First-principles data

Task: estimate the PBEsol result for LaPdGa(10-10) in P-62m (18.6 Å film).
Answer: γ_surf 1.22 J/m2

Q: What does r2SCAN give for palladium-site lithium in PdAl2 in Fm-3m (1 in 8)?
A: The a is 5.909 Å, the average distance from the impurity site to the 8 nearest atoms is 2.599 Å and the relative change in volume per atom is 0.325 %.

Q: What does r2SCAN give for Sr2AgBi in Fm-3m?
A: The a is 8.030 Å.

Task: estimate the LDA result for a (0001) thin film of Fe2Co3 (about 8 Å thick ({111} on the underlying cubic axes)).
Answer: work function 4.66 eV

Q: What does PET-MAD-S 1.6+D3(BJ) (machine-learned potential) give for GeS2 in P21/c?
A: The bulk modulus is 16 GPa.
Experiment gives GeS2 (amorphous) a bulk modulus of 13.5 GPa.

Q: What does HSE06 give for corundum-type titanium sesquioxide?
A: The V/N is 10.3 Å^3/atom.
When it is measured, the volume is 10.44 Å³/atom (diffraction).

Task: estimate the MACE-MPA-0 (machine-learned potential) result for ZrInSb2(010) in Amm2 (7.9 Å film).
Answer: γ_surf 0.61 J/m2

Q: What does HSE06 give for the neutral selenium vacancy (site 6 of 6) in a sheet of PdCo2Ta4Se12 (38-atom cell)?
A: The VBM depth below vacuum is 5.52 eV.

Task: estimate the PET-OMat-S (machine-learned potential) result for Ti substituting for Sc in Li2ScMnS4 in P2/m (1 in 4).
Answer: substitutional energy 1.15 eV

Q: What does r2SCAN give for a neutral Sr vacancy (site 2 of 2) in Sr2CaSnTe4 in P2/m (32-atom cell, from the pure elements)?
A: The defect formation energy is 5.78 eV.

Q: What does HSE06 give for a (110) film of TiPt (about 8 Å thick)?
A: The calculated energy gap is 0.00 eV.

Q: What does rVV10 give for gallium-site palladium in hexagonal gallium(II) telluride (1 in 16)?
A: The a is 4.174 Å, the cell parameter along the c axis is 16.70 Å, the average distance from the impurity site to the 4 nearest atoms is 2.594 Å and the relative change in volume per atom is -0.599 %.

Q: What does LDA give for antimony-site arsenic in Ga4P3Sb in P1 (1 in 4)?
A: The calculated widest gap in the density of states around E_F is 0.452 eV and the calculated occupied-unoccupied gap is 0.452 eV.

Task: estimate the TM result for a neutral nitrogen interstitial in HfTa5N6 in P-3m1 (48-atom cell, from the pure elements) (remark: doubtful: it includes the strain energy of another functional's geometry).
Answer: defect formation energy 3.36 eV

Q: What does r2SCAN give for KAuSe in Cmcm?
A: The ΔE_f is -0.85 eV per atom.

Q: What does r²SCAN+D3(BJ) give for Sc2GaAl2N5 in R-3m?
A: The static relative permittivity is 30.9.

Q: What does HSE12s give for a (10-11) thin film of W3Te4 (about 14 Å thick, with Se for the outermost Te)?
A: The calculated energy gap is 0.00 eV.

Task: estimate the GW (G0W0 from PBEsol) result for Al2SnBr6 in R3.
Answer: calculated energy gap 3.80 eV

Task: estimate the mTASK result for a nanosheet of zinc telluride in R-3m (1 layer).
Answer: EA 3.31 eV
Experiment gives ZnTe (cubic, F-43m) an electron affinity of 3.5 eV.

Q: What does PBEsol give for Cs2TlRuF6(110) in Fm-3m (9.8 Å film)?
A: The γ_surf is 0.23 J/m2.

Q: What does HSE06 give for Mg2NiAg in P4/mmm?
A: The near-Fermi-level density of states (DOS, window half-width ≈ 0.4 eV) is 0.327 states/eV per atom.

Task: estimate the PET-OMat-S (machine-learned potential) result for V4InGaC2(11-20) in P-6m2 (7.4 Å film).
Answer: γ_surf 2.37 J/m2

Q: What does r2SCAN give for CaZrCu2 in P4/mmm?
A: The near-Fermi-level density of states (DOS, window half-width ≈ 0.4 eV) is 0.767 states/eV per atom.

Task: estimate the PBEsol result for KAlC2O6 in R-3.
Answer: ΔE_f -2.02 eV per atom